| Formula | Symmetry | Case | Functional | Remark | Result | measured |
|---|---|---|---|---|---|---|
| w-BN | P63mc | (10-10) surface, 19.9 Å film | HSE06@PBE | - | computed electronic band gap 5.3 eV | bulk BN (hexagonal, P63/mmc): band gap = 5.97 eV (bulk) |
| CoPtCu5 | Cm, No. 8 | - | PET-OMat-S (machine-learned potential) | - | Voigt–Reuss–Hill shear modulus 54.18 GPa; E_Hill 146.1 GPa; Voigt-Reuss-Hill Poisson ratio ν_VRH 0.348; isotropic aggregate VP 4.600 km/s; transverse sound velocity vt of the polycrystalline aggregate 2.221 km/s; θD from elastic constants 321.6 K | - |
| Al3V3C4O4 | Pm, No. 6 | neutral C vacancy (site 2 of 4), 28-atom host supercell | DFT (PBE) | - | spin polarisation in the vicinity of the Fermi level 50.42 %; total magnetic moment per cell 5.996 Bohr magnetons; largest local magnetic moment (spin contribution) 1.125 Bohr magnetons | - |
| SrPbTi2O6 | Amm2, No. 38 | neutral O vacancy (site 2 of 4), pure-element reservoirs, 30-atom supercell | DFT (PBE) | doubtful: it includes the strain energy of another functional's geometry | formation energy E_f 4.6 eV | - |
| Ni3CuAuAg3Sn4 | P2/m, No. 10 | - | r2SCAN meta-GGA | doubtful: it includes the strain energy of another functional's geometry | E_form 0.0 eV/atom | - |
| SnGe2Si5 | Cm | - | DFT (PBE) | doubtful: the gap is so narrow that the bands may be inverted | directionally averaged hole effective mass (harmonic mean) 0.140 m_0 | - |
| HfTiNbN3 | C2, No. 5 | - | r2SCAN meta-GGA | - | DOS within ~0.4 eV of EF 0.357 states/eV per atom | - |
| Hf2ZrS6 | C2/m, No. 12 | 2D form, 1-layer | DFT-LDA | - | directionally averaged hole effective mass (harmonic mean) 0.224 m_0 | - |
| SnGeSi | P-3m1 | B substituting for Si, 1 in 8 | DFT (PBEsol) | - | substitution energy E_sub 1.2 eV | - |
| TiCrH | Amm2, No. 38 | (110) slab, 8.7 Å thin film | DFT (PBEsol) | doubtful | E_vac − EF 3.6 eV | - |
| HfSSe | P3m1, No. 156 | neutral S vacancy, pure-element reservoirs, 27-atom supercell | PBE+D3(BJ) | - | formation energy E_f 4.1 eV | - |
| Mg6SbAs3 | Cm, No. 8 | neutral O interstitial, pure-element reservoirs, 30-atom supercell | MACE-MPA-0 (machine-learned potential) | - | formation energy E_f -3.4 eV | - |
| wurtzite cadmium telluride | P63mc, No. 186 | - | HSE06 hybrid DFT | - | computed minimum vertical band gap 1.466 eV | CdTe (P63mc): band gap = 1.47 eV (film, UV-Vis absorption) |
| B1 lithium chloride | - | (110) slab, 9.0 Å thin film | DFT-LDA | - | valence band maximum below the vacuum level 6.7 eV | - |
| Ti4S4TeSe3 | P3m1 | - | PBE+D3(BJ) | - | DOS within ~0.4 eV of EF 0.329 states/eV per atom; ΔE_mix vs. P3m1 TiSSe and P3m1 TiSTe 0.869 meV atom⁻¹ | - |
| C14 Be2Fe | P63/mmc | (10-10) surface, 10.8 Å film | DFT (PBEsol) | - | total magnetic moment per atom 0.6 μB per atom | - |
| Sc2AlInSi4O14 | C2, No. 5 | - | SevenNet-0 (machine-learned potential) | - | highest Gamma-point phonon wavenumber of the calculated cell 1095 cm-1; ΔE_mix vs. C2 ScInSi2O7 and C2 ScAlSi2O7 12.67 meV atom⁻¹ | - |
| CdI2-type tin diselenide | - | 2D form, 2-layer-thick film | HSE06 hybrid DFT | - | valence band maximum below the vacuum level 6.5 eV | - |
| MoSiC2 | P3m1, No. 156 | - | r2SCAN meta-GGA | - | cell volume per atom 12 Å^3/atom | - |
| GaAlS3 | Cm, No. 8 | - | DFT (PBEsol) | - | conduction-band effective mass 0.54 m_0 | - |
| Fe3NiP2 | Pmn21, No. 31 | - | WC | - | computed electronic band gap 0.0 eV | - |
| Cd6SeS5 | Cm | - | PET-OMAD-S+D3(BJ) (machine-learned potential) | - | Voigt–Reuss–Hill shear modulus 14.82 GPa; E_Hill 41.25 GPa; highest Gamma-point phonon wavenumber of the calculated cell 301.7 cm-1; ΔE_mix vs. F-43m CdSe and F-43m CdS 1.913 meV atom⁻¹; Voigt-Reuss-Hill Poisson ratio ν_VRH 0.391; isotropic aggregate VP 4.013 km/s | - |
| hcp iron | P63/mmc, No. 194 | (0001) slab, 9.5 Å thin film | DFT-LDA | doubtful | DOS within ~0.2 eV of EF 1.597 states/eV per atom | - |
| Li2BiSbO6 | R3, No. 146 | neutral interstitial Sb, 40-atom host supercell | DFT (PBEsol) | - | total magnetic moment per cell 1 Bohr magnetons; largest local magnetic moment (spin contribution) 0.169 Bohr magnetons | - |